Calculated properties

The (110) surface of AgCuIn6 (C2/m) (7.8 Å film) was studied in GGA-PBE, where its surface energy equals 0.3 J/m².
The (010) surface of TiNbSi₂ (Immm) (6.7 Å film) was studied in rev-vdW-DF2, where its computed band gap equals 0.0 eV.
Within MACE-MPA-0 (machine-learned potential), AlGaP2 (P-4m2) is found to have a highest zone-centre vibration of the computed cell of 416.4 cm⁻¹ and an energy of mixing from GaP and AlP in the F-43m structure of 4.133 meV/atom.
Within GGA-PBE, the (10-10) surface of CoGe2 (P-3m1) (7.9 Å film) is found to have a mean distance to the nearest neighbour of 2.318 Å, a distance between the film's outermost nuclei of 6.592 Å and a shortest distance between two atoms of 2.266 Å.
Within GGA-PBE, the (0001) surface of ordered W₀.₇₅Mo₀.₂₅ (R-3m) (5.5 Å film) is found to have a work function of 4.1 eV.
Within rev-vdW-DF2, a nanosheet of GeSb₂STe₃ (R3m) (1 layer) (remark: doubtful) is found to have an ionization potential of 5.4 eV.
Within DFT-LDA, BaSrZrSnO₆ (Pmmm) is found to have a mean electron mass of 0.39 electron masses.
Within HSE06@PBE, B12P6As3BiSb2 (Pm) is found to have a computed band gap of 1.2 eV.
Within AM05, a neutral zirconium vacancy (V(Zr)) in D019 ZrNi₃ (24-atom cell, Ni-rich) (remark: doubtful: it includes the strain energy of another functional's geometry) is found to have a defect formation energy of 3.5 eV.
The (11-20) surface of TiSiC2 (P3m1) (4.9 Å film) was studied in PET-OMAD-S (machine-learned potential), where its surface energy equals 2.1 J/m².
W₃S₃TeSe₂ (Cm) was studied in PET-OMAD-S+D3(BJ) (machine-learned potential), where its shear modulus (Hill average) equals 54.54 GPa, its Young's modulus (Hill average) equals 133.9 GPa and its Poisson's ratio (Hill average) equals 0.227.
Within AM05, a nanosheet of MoS₂ (molybdenum disulfide) is found to have an ionization potential of 5.9 eV.
The (100) surface of NiCuAl₂ (Imm2) (5.5 Å film) was studied in GGA-PBE, where its work function equals 4.1 eV.
Within GGA-PBEsol, InGaAl₄N₆ (Cm) is found to have an energy of formation of -1.1 eV per atom.
HgPbS₂ (P4/mmm) was studied in GGA-PBEsol, where its density of states within about 0.4 eV of the Fermi level equals 0.228 states/eV per atom.
A neutral nitrogen vacancy (V(N)) (site 2 of 2) in beta-silicon nitride (28-atom cell, Si-rich) was studied in optB86b-vdW (remark: doubtful: it includes the strain energy of another functional's geometry), where its defect formation energy equals 3.7 eV.
The (100) surface of CoNi2Si6 (Immm) (5.7 Å film) was studied in r²SCAN (remark: doubtful), where its density of states within about 0.2 eV of the Fermi level equals 0.452 states/eV per atom.
cubic cadmium sulfide (F-43m) was studied in r²SCAN (remark: doubtful: it includes the strain energy of another functional's geometry), where its energy of formation equals -0.8 eV per atom. In experiments on it, the formation enthalpy is -147.6 kJ/mol, or -0.7651 eV/atom (powder, 298 K, oxide melt drop solution calorimetry).
Within GGA-PBEsol, the (100) surface of In₂GaP₃ (Imm2) (8.1 Å film) is found to have a computed band gap of 1.2 eV.
Within r2SCAN+rVV10, a nanosheet of BN (boron nitride) (P-6m2) (4 layers) (remark: doubtful) is found to have an electron affinity of 1.2 eV. In experiments on BN (cubic, F-43m), the electron affinity is -0.3 eV.
Within GGA-PBE, Tl₂In₂IClBr₂ (P4mm) is found to have a volume of 35 Å³ per atom.
distorted perovskite calcium hafnium sulfide was studied in GGA-PBEsol, where its volume equals 21 Å³ per atom.
Within HSE06@PBE, Mg4Si3GeN8 (P1) is found to have a computed band gap of 5.1 eV.
A (11-20) surface slab of BiSb (bismuth antimonide) (about 9 Å thick, with As for the outermost Sb) was studied in GGA-PBEsol, where its ionization potential equals 4.4 eV.